CaF2-type nickel disilicide, uniaxial strain ∥ [001]: +3.6% by DFT (PBE) => volume per atom 13.6 Å³/atom [lab value: unstrained NiSi2 (Fm-3m): volume 13.17 Å³/atom (diffraction)]
Fe<sub>2</sub>PtNi (P2/m) by PET-OMat-S (machine-learned potential) => incompressibility 165 GPa
δ-HAlO<sub>2</sub> (Pnnm) by PBEsol+D3(BJ) => formation energy per atom -2.40 eV atom⁻¹ [lab value: Al2O3(H2O) (boehmite, Cmcm): formation enthalpy -1975.4 kJ/mol (298 K)]
AuBr (P42/ncm), +1.6% biaxial strain in the (001) plane, other dimensions held by PBE+D3(BJ) => lowest ω<sub>opt</sub>(Γ) (< 0 if imaginary) 19.96 cm-1, relative permittivity ε<sub>r</sub> (electronic contribution, averaged over directions) 5.879, static refractive index n(0) averaged over directions 2.425
Hf<sub>4</sub>ZrC<sub>2</sub>N<sub>3</sub> (Imm2), -1.5% equibiaxial strain in (001) by PET-OMat-S (machine-learned potential) => volume per atom 11.9 Å³/atom
Sn4S7Se (P3m1) by rev-vdW-DF2 => computed band-gap energy 0.48 eV
ordered In<sub>0.25</sub>Ga<sub>0.5</sub>Al<sub>0.25</sub>Sb (Cm) by PET-OMat-S (machine-learned potential) (remark: without LO-TO splitting) => highest optical phonon frequency at Γ 297 cm-1
HfNb<sub>4</sub>C<sub>5</sub> (R-3m), +1.2% equibiaxial strain in (0001) by r²SCAN+rVV10 (remark: doubtful) => density of electronic states g(E) within roughly 0.2 eV on either side of the Fermi level 0.224 states/eV per atom
magnesium titanate (R-3), with the lattice vectors of CdTiO<sub>3</sub> by HSEsol => computed band-gap energy 5.04 eV [lab value: unstrained MgTiO3 (geikielite, R-3): band gap 3.7 eV]
hexagonal GaTaGe2 (P63mc) by DFT (PBE) => mass per unit volume 8.323 g/cm³, mean nearest-neighbour distance 2.594 Å, unit cell dimension a 4.146 Å, c 10.61 Å, average Ta-site bond length (7 nearest neighbors) 2.741 Å
ordered Cd<sub>0.25</sub>Zn<sub>0.75</sub>S<sub>0.5</sub>Se<sub>0.5</sub> (Cmm2), +2.4% equibiaxial strain in (100) by HSE06 hybrid DFT => computed lowest direct band-gap energy E<sub>dir</sub> 1.977 eV
rock-salt indium arsenide (Fm-3m) by PET-MAD-S 1.6 (machine-learned potential) => incompressibility 62 GPa [lab value: bulk modulus 40.6 GPa (6-coordinate, high-pressure phase)]
TaFePb2Si2 (C2/m) by DFT (PBEsol) => mass per unit volume 10.66 g/cm³, mean nearest-neighbour distance 2.659 Å, unit cell dimension a 8.888 Å, lattice parameter b 3.540 Å, c 7.338 Å, lattice angle β of the conventional cell 107.3 degrees
geversite (platinum diantimonide) by rev-vdW-DF2 => volume per atom 23.9 Å³/atom [lab value: volume 22.28 Å³/atom (diffraction)]
CrTiCO (Cm) by DFT (PBEsol) => mass per unit volume 5.689 g/cm³, mean nearest-neighbour distance 2.002 Å, unit cell dimension a 5.152 Å, lattice parameter b 2.862 Å, c 5.592 Å, lattice angle β of the conventional cell 115.1 degrees
tantalum nitride (P-62m), +1.5% equibiaxial strain in (0001) by AM05 => volume per atom 11.4 Å³/atom [lab value: unstrained TaN (P-62m): volume 11.34 Å³/atom (diffraction)]
Mn<sub>6</sub>Pt<sub>5</sub>Cu (Pmmm), -0.8% equibiaxial strain in (010) by DFT (PBE) (remark: doubtful) => average of the two in-plane principal stresses (tension taken as positive) -0.830 GPa
ordered Ca<sub>0.5</sub>Sr<sub>0.5</sub>O<sub>2</sub> (I422) by DFT (PBEsol) => hole eff. mass (directional harmonic avg.) 1.143 mₑ
ZrNbC<sub>2</sub> (P4/mmm) by vdW-DF => Θ<sub>D</sub> (elastic) 724.2 K
PbF2 (Fm-3m), +3% biaxial strain in the (111) plane, other dimensions held by HSE06@PBE => computed band-gap energy 5.76 eV [lab value: unstrained PbF2 (cubic, Fm-3m): band gap 5.0 eV]
wurtzite GaN (P63mc) by DFT (PBE) => Θ<sub>D</sub> (elastic) 602.8 K [lab value: Debye temperature 600 K (wurtzite)]
ordered Zr<sub>0.5</sub>Ti<sub>0.5</sub>N (P4/mmm) by r2SCAN meta-GGA => volume per atom 10.9 Å³/atom
ScBi<sub>2</sub>SbSe<sub>6</sub> (R3m) by DFT-LDA => volume per atom 25.8 Å³/atom
Ti4AlC2Sn (P-6m2) by DFT (PBEsol) => volume per atom 14.1 Å³/atom